Calculated properties

[HSE06] CdZn2Se3 (space group I-4m2, No. 119), Zn_Cd^{×} defect, 30-site supercell: calculated largest spacing between adjacent energy levels near the Fermi level = 1.938 eV, calculated energy separation between the highest filled and lowest empty states = 1.938 eV
[PBEsol] NbIr2Rh (space group P4/mmm, No. 123), Ir_Nb^{×} defect, 32-site supercell: density of states within about 0.4 eV of the Fermi energy = 0.652 states/eV per atom
[r²SCAN+rVV10] W3VS4Te4 (space group P3m1): spin polarisation in the vicinity of the Fermi level = -27.15 %, largest local spin magnetic moment μ_spin = 1.011 μB
[r²SCAN] InGaPAs (space group P222_1, No. 17): Debye temperature from elastic constants = 323.8 K
[HSE06] corundum-type vanadium(III) oxide (remark: doubtful): calculated band gap = 0.67 eV; vs lab value: V2O3 (monoclinic, antiferromagnetic insulator, C2/c): band gap = 0.75 eV (single crystal, optical conductivity)
[r²SCAN] Sr5Ca3Si4 (space group Pm, No. 6): unit-cell edge length a = 8.110 Å, unit-cell parameter b = 4.983 Å, cell length c = 9.219 Å
[HSE06] Hf3Au5 (space group P4/mmm) (remark: doubtful: it includes the strain energy of another functional's geometry): ΔHf = -0.54 eV/atom
[PBEsol] Zr2PtNi2 (space group P4/mbm): c33 = 211.6 GPa, c44 = 78.78 GPa, Poisson's ratio νH in the Hill approximation = 0.340, longitudinal wave speed cL in a polycrystal = 5.034 km s⁻¹, transverse sound velocity vt of the polycrystalline aggregate = 2.477 km s⁻¹, Debye temperature from elastic constants = 332.7 K
[HSE12s] (110)-oriented Nb3In surface (space group P4/mmm, No. 123), 12.0 Å thick: calculated band gap = 0.00 eV; vs lab value: bulk Nb3In (Pm-3n): band gap = 0 eV (a metal, no gap)
[r²SCAN] (10-10)-oriented YIrBi surface (space group P-62m, No. 189), 6.6 Å thick: average nearest-neighbour interatomic distance = 2.795 Å, extent of the slab's atomic coordinates along the surface normal = 4.967 Å, minimum distance between any two atoms = 2.693 Å
[BEEF-vdW] (100)-oriented LaYBC2 surface (space group I4mm, No. 107), 5.6 Å thick (remark: doubtful: the cell's symmetry or starting geometry may have kept it from a lower structure): electron work function = 3.86 eV
[HSE06] Ni4Au2Cu2Ag (space group Cm, No. 8): total magnetic moment per atom = 0.42 Bohr magnetons per atom
[HSE06] (11-20)-oriented CsK2At3 surface (space group P-3m1, No. 164), 10.4 Å thick: average nearest-neighbour interatomic distance = 3.620 Å, extent of the slab's atomic coordinates along the surface normal = 8.217 Å, minimum distance between any two atoms = 3.533 Å
[OFR2] Sr2Rh5Ge4 (space group Fmmm, No. 69): density of states within about 0.4 eV of the Fermi energy = 0.397 states/eV per atom
[WC] Sn3Se3S, Se_Sn^{×} defect (next to 2 S and 2 Se) in a sheet, 28-site supercell (remark: doubtful): electron affinity χ = 4.94 eV
[r²SCAN] BaPt3Cu2 (space group P6/mmm, No. 191): unit-cell edge length a = 5.517 Å, cell length c = 4.105 Å